{"formula": "Sr6CdZr(BO3)6", "sg": "R-3, no. 148", "xc": "DFT-HSE06", "calculated bandgap [eV]": 5.8}
{"formula": "PtSi3P2", "sg": "P1, no. 1", "xc": "DFT-HSE06", "minimum vertical separation between the two lowest conduction bands near the CBM (HSE06, up to 5 eV) [eV]": 0.72}
{"formula": "Pb4HfTi3O12", "sg": "I4mm, no. 107", "xc": "DFT-r2SCAN", "largest eigenvalue of κ_lat (r2SCAN, phonon BTE, T = 300 K) [W/m-K]": 2.30}
{"formula": "GeCl4", "sg": "P21/c, no. 14", "xc": "r²SCAN+rVV10", "cell volume per atom [Å³/atom]": 28, "experiment": "volume 29.76 Å³/atom (193 K, diffraction)"}
{"formula": "Sc2Mo", "sg": "I4/mmm, no. 139", "xc": "DFT-r2SCAN", "total magnetic moment per atom [μB/atom]": 0.0}
{"formula": "(110)-oriented Au2HfIn surface", "sg": "Fm-3m, no. 225", "xc": "DFT-PBEsol", "work function [eV]": 4.6}
{"formula": "(101)-oriented Ca3Ga2O6 surface", "sg": "I4/mmm, no. 139", "xc": "r²SCAN+rVV10", "IP [eV]": 5.4}
{"formula": "(112)-oriented Cu6Sn5 surface", "sg": "C2/c, no. 15", "xc": "DFT-r2SCAN", "work function [eV]": 4.4}
{"formula": "(110)-oriented ZrTe4 surface", "sg": "P4/mcc, no. 124", "xc": "DFT-r2SCAN", "work function [eV]": 4.6}
{"formula": "LiLa(CN2)2", "sg": "P21/m, no. 11", "xc": "G0W0 with spin-orbit coupling", "calculated bandgap [eV]": 5.1}
{"formula": "BiInTe", "sg": "P3m1", "xc": "r²SCAN+rVV10", "formation energy per atom [eV/atom]": -0.3}
{"formula": "(11-20)-oriented MgCu2 surface", "sg": "P63/mmc, no. 194", "xc": "DFT-r2SCAN", "work function [eV]": 3.9}